DFT results

| compound | space group | lab value | functional | result |
|---|---|---|---|---|
| V3Se4 | P6_3/m, no. 176 | V3Se4 (C2/m): volume 18.24 Å³/atom (diffraction) | DFT-PBEsol | volume 18.2 Å³/atom |
| Ni2Zr2Sc | R-3, no. 148 | - | DFT-r2SCAN | volume 18.0 Å³/atom |
| SnMgNaKSe4 | C2/c, no. 15 | - | r2SCAN+rVV10 | density 3.79 g/cm³; energy above competing phases 53 meV/atom; cohesive energy 3.35 eV/atom |
| tetragonal InTlSe2 | I4/mcm, no. 140 | band gap 1.1 eV | DFT-HSE06 | calculated band gap 1.10 eV |